Computed values

Crystal  Symmetry  Case  Theory  Result  experiment
triclinic BaLaNiTcO6  P1, #1  -  r2SCAN+U  net spin moment 0.00 μB per atom  -
orthorhombic RbPbCl3  Cmcm, #63  -  r2SCAN+rVV10  ΔEf -1.76 eV/atom  -
defect chalcopyrite CdAl2Te4  I-4  -  r2SCAN+rVV10  net spin moment 0.00 μB per atom  -
hexagonal TlMnSe2  P6_3/mmc, #194  -  r2SCAN meta-GGA  net spin moment 1.01 μB per atom  -
hexagonal ZrMnSi  P-62m, #189  -  r2SCAN meta-GGA  highest magnetic moment on any atom 3.25 μB; Js 0.64 T; magnitude of the spin polarisation P at the Fermi energy 46 %; ferromagnetic stabilization energy relative to the lowest competing magnetic order 89 meV per magnetic atom  -
monoclinic Ba2CuV2O8  C2/m, #12  -  r2SCAN+U  atomic volume 17.2 Å³/atom  -
hexagonal NbSeF  P6_3mc, #186  -  r2SCAN meta-GGA  atomic volume 18.0 Å³/atom  -
ThSi2-type BaGe2  I41/amd  compare: structure  DFT-LDA  LDA equilibrium volume 26.23 Å³/atom; energy of formation ΔEf (DFT-LDA) -0.583 eV/atom  volume 27.76 Å³/atom (diffraction)
orthorhombic K2HfIrO6  Fmmm, #69  -  r2SCAN meta-GGA  highest magnetic moment on any atom 1.01 μB; Js 0.00 T; ferromagnetic stabilization energy relative to the lowest competing magnetic order -97 meV per magnetic atom  -
chalcopyrite TlCuTe2  -  -  r2SCAN+rVV10  atomic volume 30.9 Å³/atom  -
hexagonal Zr5AgPb3  P6_3/mcm, #193  -  r2SCAN meta-GGA  net spin moment 0.03 μB per atom  -
orthorhombic TaI2Cl2  Immm, #71  -  r2SCAN+rVV10  net spin moment 0.00 μB per atom  -
orthorhombic BaInAlSe4  Ama2, #40  -  HSE06 hybrid DFT  calculated energy band gap 3.35 eV  -
orthorhombic SrZrSe2S  Pnma, #62  gap: HSE06, wavelength: 589, thickness: 500  r2SCAN+rVV10 with independent particles and HSE06's gap, at long wavelengths  static refractive index in the independent-particle approximation 2.79; static birefringence Δn (IPA) 0.173  -
gersdorffite (NiAsS)  P2_13, #198  -  DFT (PBE)  bulk modulus 111 GPa  -
elpasolite Cs2NaCeBr6  -  -  r2SCAN+rVV10  atomic volume 37.2 Å³/atom  -